{"formula": "SnWO₅", "sg": "Pm", "case": "external pressure of 15 GPa", "xc": "PET-OMat-S (machine-learned potential)", "volume per atom [Å³/atom]": 12.5}
{"formula": "Mg₃P", "sg": "Pm3̄m", "xc": "PET-OMAD-S (machine-learned potential)", "enthalpy of formation [eV/atom]": -0.16}
{"formula": "TiSe (titanium monoselenide)", "sg": "P6₃/mmc", "case": "at the lattice parameters of TiS", "xc": "GGA-PBEsol", "electronic density of states near the Fermi level (within about 0.2 eV) [states/eV per atom]": 0.480}
{"formula": "CdI2-type magnesium iodide", "sg": "P3̄m1", "xc": "SevenNet-0+D3(BJ) (machine-learned potential)", "volume per atom [Å³/atom]": 33.6, "measured": "volume 34.18 Å³/atom (150 K, diffraction)"}
{"formula": "MoSTe", "case": "two-dimensional structure, -1% uniaxial strain along the shortest lattice vector", "xc": "GGA-PBEsol", "remark": "doubtful", "electron affinity χ [eV]": 4.78}
{"formula": "Pb2SnGe", "sg": "P-4m2", "xc": "LAK", "electronic density of states near the Fermi level (within about 0.2 eV) [states/eV per atom]": 0.205, "mean Fermi velocity ⟨vF⟩ [10⁵ m/s]": 6.335}
{"formula": "ZnSiS₃", "case": "two-dimensional structure", "xc": "LDA", "DOS(EF) [states/eV per atom]": 0.224}
{"formula": "ordered Ge₀.₅Si₂Sn₀.₅C₂", "sg": "P3m1", "xc": "LDA", "electronic density of states near the Fermi level (within about 0.2 eV) [states/eV per atom]": 0.142}
{"formula": "CsCl-type thallium iodide", "xc": "HSE06@PBE", "calculated minimum direct band gap [eV]": 2.618, "measured": "TlI (Cmcm): band gap 2.87 eV (single crystal, 2 K, polarised reflectance)"}
{"formula": "Al₂Cu", "sg": "P3̄m1", "case": "biaxial ε∥ = +3%, (112̄0) plane", "xc": "GGA-PBEsol", "lowest optical phonon frequency at Γ (imaginary shown as negative) [cm^-1]": 139.5}
{"formula": "sodalite-type magnesium oxide", "case": "biaxial ε∥ = -3%, (001) plane", "xc": "GGA-PBE", "strain energy Es [meV atom⁻¹]": 18.52, "avg. in-plane stress (+ = tension) [GPa]": -6.733}
{"formula": "WC-type niobium nitride", "xc": "PET-OMat-S (machine-learned potential)", "elastic stiffness constant C44 [GPa]": 197.3}
{"formula": "InGaMgO4", "sg": "R3m", "xc": "GGA-PBE", "volume per atom [Å³/atom]": 12.1}
{"formula": "PbHgI₄", "sg": "R3̄m", "xc": "r2SCAN+rVV10", "me* [m_0]": 0.50}
{"formula": "Fe3NiB4", "sg": "Cm", "case": "+0.5% uniaxial strain along [100]", "xc": "GGA-PBE", "longest Ni bond length in the first coordination shell [Å]": 2.239, "average lateral strain [%]": -0.150}
{"formula": "MnNiP", "sg": "P-62m", "case": "-3.6% biaxial strain in the (0001) plane", "xc": "GGA-PBE", "electronic density of states near the Fermi level (within about 0.2 eV) [states/eV per atom]": 0.727, "spin polarisation in the vicinity of the Fermi level [%]": -12.56, "largest atomic spin magnetic moment [μ_B]": 1.835}
{"formula": "BaCoV₃O₈", "sg": "R3̄m", "xc": "r²SCAN", "largest atomic spin magnetic moment [μ_B]": 2.620}
{"formula": "ordered Ba₀.₅Sr₀.₅Hf₀.₅Ti₀.₅O₃", "sg": "P4/nmm", "case": "at the lattice parameters of BaSrHfZrO₆", "xc": "r2SCAN0", "calculated minimum direct band gap [eV]": 4.074}
{"formula": "ordered In₀.₅Ga₀.₅S₀.₅Te₀.₅", "sg": "Pmn2₁", "case": "under uniaxial strain of -3% in the [100] direction", "xc": "revPBE+D3(BJ)", "remark": "doubtful", "me* [m_0]": 0.30}
{"formula": "Sr₃CrN₃", "sg": "P6₃/m", "case": "under uniaxial strain of +2% in the [11̄00] direction", "xc": "GGA-PBE", "volume per atom [Å³/atom]": 20.1}
{"formula": "MnFePdNi5", "sg": "P4/mmm", "xc": "GGA-PBE", "remark": "doubtful", "net spin moment [Bohr magnetons per atom]": 1.25}
{"formula": "alpha-silicon nitride", "case": "biaxial ε∥ = -1%, (112̄0) plane", "xc": "RPBE", "calculated electronic band gap [eV]": 4.66, "measured": "unstrained Si3N4 (P31c): optical gap 5.6 eV (powder, diffuse reflectance edge)"}
{"formula": "KLiTe", "sg": "P4/nmm", "case": "+3% (001) biaxial strain, out-of-plane dimension fixed", "xc": "HSEsol", "calculated minimum direct band gap [eV]": 3.084}
{"formula": "AgTaS3", "sg": "R3c", "xc": "GGA-PBEsol", "remark": "doubtful", "static dielectric constant": 39.9}